ruthenium diphosphide (RuP<sub>2</sub>) (Cmc2<sub>1</sub>)
functional: PBE
atomic volume: 14 Å3/atom
experimental value: RuP2 (Pnnm): volume = 14.42 Å³/atom (diffraction)

GaNb<sub>4</sub>S<sub>8</sub> (F-43m)
functional: PBE
atomic volume: 20 Å3/atom
experimental value: volume = 19.14 Å³/atom (293 K, diffraction)

CsLa<sub>2</sub>CuS<sub>4</sub> (Cmcm)
functional: r2SCAN+rVV10
atomic volume: 27 Å3/atom

Mo<sub>6</sub>IrSi (Pm-3)
functional: PBE
atomic volume: 15 Å3/atom

CsTlI2 (Fm-3m)
functional: HSEsol
atomic volume: 41 Å3/atom

K2YBiSe4 (P2/m)
functional: r2SCAN+rVV10
atomic volume: 29 Å3/atom

LiOsO3 (Pnna)
functional: r2SCAN
atomic volume: 11 Å3/atom

Pb<sub>3</sub>Mo<sub>2</sub>F<sub>12</sub> (P-6)
functional: PBEsol
atomic volume: 18 Å3/atom

Ag4NiFe3O8 (C2/m)
functional: r2SCAN
atomic volume: 12 Å3/atom

Li2CuGeO4 (I-42m)
functional: r2SCAN
atomic volume: 11 Å3/atom

KCr<sub>2</sub>F<sub>6</sub> (C2/c)
functional: r2SCAN+U
atomic volume: 15 Å3/atom

beryllium hydride (BeH<sub>2</sub>) (I-42d)
functional: PBE
atomic volume: 8 Å3/atom
experimental value: BeH2 (Ibam): volume = 8.09 Å³/atom (diffraction)

CuI2 (P-3m1)
functional: r2SCAN+rVV10
atomic volume: 29 Å3/atom

LiFe2F6 (P2)
functional: r2SCAN+U
atomic volume: 11 Å3/atom
experimental value: LiFe2F6 (P42nm): volume = 11.34 Å³/atom (diffraction)

Cs<sub>2</sub>Mo<sub>6</sub>O<sub>19</sub> (Fm-3m)
functional: r2SCAN+U
atomic volume: 17 Å3/atom

TiVO<sub>4</sub> (P2<sub>1</sub>2<sub>1</sub>2<sub>1</sub>)
functional: HSE06
atomic volume: 9 Å3/atom

gamma-MnO(OH) (P21/c)
functional: r2SCAN+U+rVV10
atomic volume: 8 Å3/atom
experimental value: volume = 8.45 Å³/atom (diffraction)

NbVCl6 (R3)
functional: r2SCAN+U+rVV10
atomic volume: 23 Å3/atom

GdMgCu (P-62m)
functional: r2SCAN
atomic volume: 22 Å3/atom

TiMnCuBe<sub>3</sub> (P6<sub>3</sub>mc)
functional: r2SCAN
atomic volume: 11 Å3/atom

ordered K<sub>0.5</sub>Na<sub>0.5</sub>ReO<sub>4</sub> (I-4)
functional: r2SCAN
atomic volume: 15 Å3/atom

Ba<sub>2</sub>OI<sub>2</sub> (Ibam)
functional: r2SCAN
atomic volume: 37 Å3/atom

La<sub>2</sub>GeCl<sub>2</sub> (P-3m1)
functional: r2SCAN+rVV10
atomic volume: 29 Å3/atom

titania (TiO<sub>2</sub>) (I4/mmm)
functional: HSE06
atomic volume: 17 Å3/atom
experimental value: TiO2 (P42/mnm): volume = 10.41 Å³/atom (diffraction)

Na<sub>2</sub>MnTeO<sub>6</sub> (P-31c)
functional: r2SCAN+U
atomic volume: 12 Å3/atom

CsTlSe2 (C2/c)
functional: PBE
atomic volume: 42 Å3/atom

Li<sub>5</sub>ON (P6<sub>3</sub>/mmc)
functional: PBE
atomic volume: 9 Å3/atom

SrZnAs<sub>2</sub> (Imm2)
functional: r2SCAN
atomic volume: 23 Å3/atom

ordered Cs<sub>0.5</sub>Na<sub>0.5</sub>MnAs (P4mm)
functional: r2SCAN
atomic volume: 27 Å3/atom

LFP (LiFePO<sub>4</sub>) (Cmcm)
functional: r2SCAN+U+rVV10
atomic volume: 10 Å3/atom
experimental value: LiFePO4 (Pnma): volume = 10.41 Å³/atom (diffraction)

Ba<sub>2</sub>TaMoO<sub>6</sub> (Fm-3m)
functional: r2SCAN+U
atomic volume: 14 Å3/atom

ZrOTe (R-3m)
functional: r2SCAN+rVV10
atomic volume: 20 Å3/atom